Calculations on Cl₄O₂PuRb₂ [No. 12] with DFT-HSE06 yield a theoretical bandgap of 2.83 eV.
Calculations on RuSn2 [I4/mcm] (-1.6% uniaxial strain along [100]) with DFT-r2SCAN yield a volume per atom of 19.5 Å3/atom. When unstrained RuSn2 (I4/mcm) is measured, the volume is 19.37 Å³/atom (diffraction).